First-principles data

Calculations on pyrite-type SiAs<sub>2</sub> with rev-vdW-DF2 yield an a-axis lattice constant of 6.085 angstrom. In experiments on it, a = 6.023 Å (diffraction). Calculations on NaClO<sub>3</sub> in P2<sub>1</sub>3 with PBE+D3 yield an a-axis lattice constant of 6.585 angstrom. When it is measured, a = 6.568 Å (298 K). With DFT (r2SCAN), we obtain for uvarovite garnet Ca<sub>3</sub>Cr<sub>2</sub>Si<sub>3</sub>O<sub>12</sub> an a-axis lattice constant of 12.001 angstrom. When it is measured, a = 11.95 Å (uvarovite (garnet, S1_4)). With hybrid DFT (HSE06), we obtain for PdIn intermetallic in Pm-3m an a-axis lattice constant of 3.270 angstrom. When it is measured, a = 3.22 Å (CsCl type).